crystal  space group  system  measured  theory  cell volume per atom [Å^3/atom]
CdZnSSe  P3m1  -  -  GGA-PBEsol  24
ordered Mg0.25Zn0.25Cd0.5Te  #115  superlattice with 1/1 periodicity  -  GGA-PBEsol  32
hexagonal close-packed Pd  -  -  Pd (Fm-3m): volume 14.71 Å³/atom (diffraction)  GGA-PBE  15
rock-salt AgCl  Fm-3m  -  volume 21.33 Å³/atom (diffraction)  MACE-MPA-0 (machine-learned potential)  22
Sc2Ag4MgAl  #123  superlattice with 1/1 periodicity  -  GGA-PBEsol  18
AuCuPd  #13  superlattice with 2/2 periodicity  -  PET-OMat-S (machine-learned potential)  15
NbCr2RuCN  #6  superlattice with 2/2 periodicity  -  PET-OMat-S (machine-learned potential)  11